cubic CsGeI3 | r2SCAN+D3(BJ) | volume: 41.5 Å³/atom; vs experimental value: CsGeI3 (R3m): volume = 42.79 Å³/atom (293 K, diffraction)
tetragonal Ti2CaPbO6 [P4/mmm, No. 123], at 8 GPa | PET-OMat-S (machine-learned potential) | volume: 11.6 Å³/atom